Calculated properties

compound	space group	case	functional	result	experiment
Na2LaAg(BO3)2	P21/c	-	HSE	formation energy -2.33 eV/atom	-
TlBiTe2	R3m	temperature: 300, bands: hse06, carriers: holes, doping: 19	perturbation theory (r²SCAN)	electronic permittivity, as AMSET was given it 18.3	-
K2HfSi3O9·H2O	P212121	-	G0W0 with spin-orbit coupling	calculated band gap 8.25 eV	-
CdGeN2	Pna21	-	r²SCANh	formation energy -0.11 eV/atom	-
Al2O3	R3m	-	HSE	volume 9.0 Å³/atom	Al2O3 (R-3c): volume = 8.48 Å³/atom (diffraction)
thortveitite (Sc2Si2O7)	-	-	r²SCAN+rVV10	density 3.41 g/cm³; energy above competing phases -34 meV/atom; cohesive energy 6.95 eV/atom	density = 3.39 g/cm³
Mn2NSe	Cmcm	-	r²SCAN	formation energy -0.66 eV/atom	-
CuAu-ordered GaAlAs2	-	temperature: 300	r²SCAN	lattice thermal conductivity along c at 300 K by the Boltzmann equation in r2SCAN 38.94 W/(m K)	Al0.5Ga0.5As (alloy, F-43m): thermal conductivity = 11 W/(m K) (alloy)
LaSb3Te7Se2	R3m	-	r²SCAN	density 5.85 g/cm³; energy above competing phases 61 meV/atom; cohesive energy 2.98 eV/atom	-
CaSi2	P63/mmc	-	r²SCAN	net magnetic moment 0.00 μB/atom	-
Sc4ZrAu5(110) surface	C2/m	-	r²SCAN	work function 3.54 eV	-
MoFe2Si5	P-4n2	temperature: 300	Boltzmann equation in PET-MAD, on a structure that the potential relaxed and DFT didn't	mean lattice thermal conductivity at 300 K by the Boltzmann equation in a learned potential 2.07 W/(m K); lattice thermal conductivity in its best direction at 300 K by the Boltzmann equation in a learned potential 2.12 W/(m K); lattice thermal conductivity in its worst direction at 300 K by the Boltzmann equation in a learned potential 1.97 W/(m K); ratio of the best direction's lattice thermal conductivity to the worst's at 300 K by the Boltzmann equation in a learned potential 1.08; mean lattice thermal conductivity with one isotope of each element at 300 K by the Boltzmann equation in a learned potential 2.08 W/(m K); mean width of the phonons, as a share of their frequency, at 300 K by the Boltzmann equation in a learned potential 3.00 %	-
Rb8Ge4Sb4O3S13I4	P1	-	r²SCAN+rVV10	volume 30.8 Å³/atom	-
Cu2SiC2O2F6	P-3	-	r²SCAN+U+rVV10	net magnetic moment 0.00 μB/atom	-
ScAl3Se6	P-31c	-	r²SCAN	formation energy -1.25 eV/atom	-
AlTi(BO3)2	R-3	-	r²SCAN+U	formation energy -3.00 eV/atom	-
NaCaMgAlS4	Pc	-	DD-r²SCANH	calculated band gap 5.62 eV	-
LaO	Fm-3m	-	GGA-PBEsol	bulk modulus 141 GPa	-
Pd2In2Ga(11-20) surface	P-3m1	-	r²SCAN	surface energy 1.00 J/m2	-
Y7Ta3O18	P-1	-	r²SCANh	formation energy -3.67 eV/atom	-
Ru6Ag6ZnAlGe2Si2	P4mm	-	GGA-PBEsol	volume 14.3 Å³/atom	-
In3Sn	Pm-3m	-	r²SCAN+rVV10	volume 26.0 Å³/atom	-
RbNaMgBr3Cl	Pmc21	-	r²SCAN	net magnetic moment 0.00 μB/atom	-
Fe7Ni8Ga(111) surface	I4/mmm	-	r²SCAN	work function 4.85 eV	-